rhombohedral Sn$_{2}$Cu$_{3}$Ni$_{3}$ (R3m, rhombohedral) | PET-OMat-S (machine-learned potential) | formation energy per atom: -0.05 eV atom⁻¹
monoclinic Pb$_{2}$SSe (P2/m, monoclinic), ε$_{biax}$ = +2% in the (010) plane | DFT-PBEsol | a-axis length: 7.497 Å | lattice constant b: 4.182 Å | cell length c: 10.60 Å | ρ$_{calc}$: 7.875 g cm⁻³ | average nearest-neighbor distance: 2.994 Å | distance from selenium to the closest atom in its first coordination shell: 3.033 Å
trigonal WNb$_{5}$C$_{3}$B$_{3}$ (P3m1, trigonal), pressurized to 7.5 GPa | BLYP | mean density of states in a window of roughly ±0.4 eV centred on E$_{F}$: 0.435 states/eV per atom
tetragonal AlCoRu (I4mm, tetragonal) | PET-OMat-S (machine-learned potential) | bulk modulus B: 180 GPa
tetragonal Ni$_{3}$Co$_{3}$Fe$_{2}$ (P$\bar{4}$m2, tetragonal) | DFT-PBEsol | formation energy per atom: -0.04 eV atom⁻¹
NiFe (R-3m) | DFT-PBEsol | theoretical band gap E$_{g}$: 0.00 eV
rhombohedral Ti$_{2}$CO (R$\bar{3}$m, rhombohedral) | DFT-PBEsol | volume: 9.8 A^3/atom
trigonal AlIn$_{2}$As$_{3}$ (P$\bar{3}$m1, trigonal) | DFT-PBE | formation energy per atom: -0.09 eV atom⁻¹
ScGa2In3N6 (C2/m), +3% uniaxial strain along [001] | DFT-r2SCAN | conduction-band effective mass: 0.15 m_0
AgAuAl (R3m) | DFT-PBEsol | volume: 16.4 A^3/atom
cubic InY$_{3}$C (Pm$\bar{3}$m, cubic) | DFT-PBEsol (remark: without LO-TO splitting) | top zone-centre optical mode: 310 cm⁻¹
rhombohedral MnCdO$_{2}$ (R$\bar{3}$m, rhombohedral) | DFT-PBE (remark: not the ground state) | ⟨v$_{F}$⟩: 2.326 10⁵ m/s | maximum local spin moment: 4.401 μB
monoclinic NbTiGe$_{2}$Si$_{2}$ (C2, monoclinic) | MACE-MPA-0 (machine-learned potential) | formation energy per atom: -0.46 eV atom⁻¹
FeS (P4/nmm) | DFT (LDA) (remark: doubtful: it includes the strain energy of another functional's geometry) | formation energy per atom: -0.68 eV atom⁻¹; vs measured: FeS (phase not stated): formation enthalpy = -95.06 kJ/mol, or -0.4926 eV/atom (298 K)
triclinic CoNa2O8Re2 (P-1) | DFT-r2SCAN | net magnetic moment μ: 0.23 μB per atom
tetragonal Zn$_{3}$CdO$_{4}$ (P$\bar{4}$m2, tetragonal) | DFT-PBE (remark: doubtful: the gap is so narrow that the bands may be inverted) | reciprocal of the direction-averaged inverse hole effective mass: 0.172 m_0
CuSbS2O8 (Pm), -1.6% biaxial strain in the (001) plane | DFT-PBEsol | strain energy: 2.469 meV/atom | mean biaxial stress (tension positive): -1.538 GPa
CsCl-type ZnY, ε$_{biax}$ = -1% in the (111) plane | PET-MAD-S 1.6 (machine-learned potential) | wavenumber of the lowest-lying optical phonon at the Brillouin zone centre (negative if imaginary): 138.7 cm⁻¹
rhombohedral Li$_{2}$SbNbO$_{6}$ (R$\bar{3}$, rhombohedral) | DFT-r2SCAN | reciprocal of the direction-averaged inverse hole effective mass: 2.125 m_0
rhombohedral CoMgO$_{2}$ (R$\bar{3}$m, rhombohedral), pressurized to 4 GPa | DFT-PBEsol | theoretical band gap E$_{g}$: 0.00 eV
orthorhombic Ni$_{2}$IrTiSi$_{8}$ (Cmmm, orthorhombic) | PET-OMat-S (machine-learned potential) | volume: 14.6 A^3/atom
trigonal GaBP$_{2}$ (P3m1, trigonal) | DFT-PBEsol | a-axis length: 3.492 Å | cell length c: 5.914 Å | ρ$_{calc}$: 3.788 g cm⁻³ | average nearest-neighbor distance: 2.077 Å | distance from boron to the closest atom in its first coordination shell: 1.976 Å | distance from boron to the furthest atom in its first coordination sphere: 2.105 Å
tetragonal ZnMgTe$_{2}$ (P$\bar{4}$m2, tetragonal) | DFT-PBEsol | a-axis length: 4.402 Å | cell length c: 6.319 Å | ρ$_{calc}$: 4.676 g cm⁻³ | average nearest-neighbor distance: 2.680 Å
orthorhombic MnGd$_{3}$B$_{7}$ (Cmcm, orthorhombic) | PBE+U | formation energy per atom: -0.51 eV atom⁻¹
trigonal Ti$_{2}$S$_{3}$Se (P3m1, trigonal) | GFN1-xTB (tight binding) (remark: doubtful: it relaxed to a cell whose proportions differ from the given one's by over 8%) | mean density of states in a window of roughly ±0.2 eV centred on E$_{F}$: 0.486 states/eV per atom
trigonal Bi$_{3}$Te$_{2}$S (P$\bar{3}$m1, trigonal), biaxially strained by -2.4% in the (0001) plane, cell otherwise fixed | PBE+D3(BJ) | average nearest-neighbor distance: 2.963 Å | distance from bismuth to the closest atom in its first coordination shell: 2.751 Å | distance from bismuth to the furthest atom in its first coordination sphere: 3.179 Å
cubic RuSi$_{2}$ (Fm$\bar{3}$m, cubic), using the NiSi$_{2}$ cell parameters | MACE-MPA-0 (machine-learned potential) | elastic constant C$_{11}$: 186.6 GPa | elastic constant C$_{12}$: 269.0 GPa | elastic constant C$_{44}$: 0.42 GPa
face-centered cubic Pd | DFT-PBE | elastic constant C$_{44}$: 63.40 GPa | Poisson's ratio from the Hill-averaged bulk and shear moduli: 0.383 | polycrystalline longitudinal sound velocity: 4.417 km s⁻¹ | transverse elastic wave velocity in the polycrystal: 1.925 km s⁻¹ | Debye temperature from elastic constants: 260.7 K; vs measured: C44 = 71.73 GPa (fcc, single crystal, 300 K, adiabatic), Poisson's ratio = 0.39 (296 K, annealed), longitudinal speed of sound = 4.57 km/s (ultrasonic), transverse speed of sound = 2.005 km/s (cubic, 0 K), Debye temperature = 275 K (fcc, calorimetric, approximate)
tetragonal CaBaTi2O6 (P4/mmm) | DFT-PBE | formation energy per atom: -3.09 eV atom⁻¹
Bi3Sb3SeS2Te6, sheet, -0.8% biaxial strain in its plane | DFT (LDA) | average nearest-neighbor distance: 2.898 Å | thickness d from the bottommost to the topmost atom: 7.361 Å | distance from antimony to the closest atom in its first coordination shell: 2.953 Å | distance from antimony to the furthest atom in its first coordination sphere: 3.115 Å
alpha-Sn | RPBE (remark: without LO-TO splitting) | top zone-centre optical mode: 170 cm⁻¹; vs measured: Sn (diamond cubic (alpha-Sn), Fd-3m): highest zone-centre phonon = 198 cm⁻¹ (film, 300 K, Raman spectroscopy)
cubic CdAgLi$_{2}$ (F$\bar{4}$3m, cubic) | DFT-r2SCAN | mean density of states in a window of roughly ±0.2 eV centred on E$_{F}$: 0.352 states/eV per atom | ⟨v$_{F}$⟩: 9.657 10⁵ m/s